How well do first-principles methods describe C6H20CoN2O12 (P-1)?

Volume
- calculated, r2SCAN+U+rVV10: 8.04 Å³/atom
- experiment: 8.52 Å³/atom (298 K, diffraction)